DFT results

Within time-dependent r2SCAN, AlGaO₃ (R3c) is found to have a main peak position of the TDDFT energy-loss function of 25.1 eV.

Within r²SCAN, AlAs is found to have an atomic volume of 22.9 Å³/atom. Experiment gives AlAs (F-43m) a volume of 22.67 Å³/atom (diffraction).